{"formula": "CaPtH4", "sg": "Immm", "xc": "r2SCAN0", "calculated VBM–CBM gap [eV]": 2.8}
{"formula": "tantalum hemicarbide", "sg": "R-3m", "case": "lattice fixed to that of Hf2C", "experiment": "unstrained Ta2C (hexagonal): band gap 0 eV (metallic, no gap)", "xc": "AM05", "calculated VBM–CBM gap [eV]": 0.0}
{"formula": "LiBaBi", "sg": "P4/nmm", "xc": "HSE03", "calculated VBM–CBM gap [eV]": 0.5}
{"formula": "niobium nitride", "sg": "P-62m", "experiment": "NbN (Fm-3m): band gap 0 eV (a metal, no gap)", "xc": "HISS", "calculated VBM–CBM gap [eV]": 0.0}
{"formula": "Sc3Al2N5", "sg": "R-3m", "xc": "evGW0@r2SCAN", "calculated VBM–CBM gap [eV]": 1.7}
{"formula": "Cu2SiS3", "sg": "Imm2", "experiment": "Cu2SiS3 (Cc): band gap 2.56 eV (powder)", "xc": "HSE06 hybrid DFT", "calculated VBM–CBM gap [eV]": 1.2}
{"formula": "rock-salt aluminum nitride", "case": "+1.2% biaxial strain parallel to (001)", "experiment": "unstrained AlN (2H, P63mc): band gap 6.2 eV (direct)", "xc": "HSE06 hybrid DFT", "calculated VBM–CBM gap [eV]": 5.8}
{"formula": "Pb2ZnSn3S6", "sg": "C2/m", "case": "lattice fixed to that of Pb2CdSn3S6", "xc": "HSE06 hybrid DFT", "calculated VBM–CBM gap [eV]": 0.9}